ScCoBC [Pmc21] by r2SCAN meta-GGA -> lattice parameter a 3.346 Å, unit-cell parameter b 4.595 Å, lattice parameter c 17.21 Å, density 4.771 g/cm³, mean nearest-neighbour distance 1.822 Å
BaIn4O7 [No. 59] by PBE0 -> absorption edge at α = 10 μm⁻¹ 4.094 eV, spectral reflectance at 589 nm 9.382 %, n(589 nm) 1.883, imaginary part of the refractive index at 589 nm 0.000, n(193 nm) 2.004, imaginary part of the refractive index at 193 nm 0.435
O4SiZn2-V, (001)-plane biaxial strain: -1.5% by HSE06 hybrid DFT -> mean atomic volume 9.9 Å^3/atom; vs expt.: unstrained O4SiZn2 (Imma): volume = 9.90 Å³/atom (diffraction)
CsBe4As3 [P4/mmm], +3% uniaxial strain along [001] by mBEEF -> calculated electronic band gap 1.02 eV
AlF6Na2 [No. 164], 15 GPa by BEEF-vdW -> mean atomic volume 9.8 Å^3/atom
Ta12TiW2Zr [No. 202], uniaxial strain ∥ [110]: +3%, transverse dimensions constant by r2SCAN meta-GGA -> mean nearest-neighbour distance 2.716 Å, shortest W–neighbor distance in the first coordination shell 2.938 Å, longest center-to-vertex distance in the W coordination polyhedron 3.029 Å
Pt2Ta5V [No. 115], ferromagnetically ordered by r2SCAN meta-GGA -> net magnetization 0.11 μB/atom
B12Zr [No. 225], (111)-plane biaxial strain: +1.2% by CHGNet 0.3.0 (machine-learned potential) (remark: without LO-TO splitting) -> highest Γ-point phonon frequency 906 cm-1; vs expt.: unstrained B12Zr (Fm-3m): highest zone-centre phonon = 1090 cm⁻¹ (single crystal, polarised Raman scattering)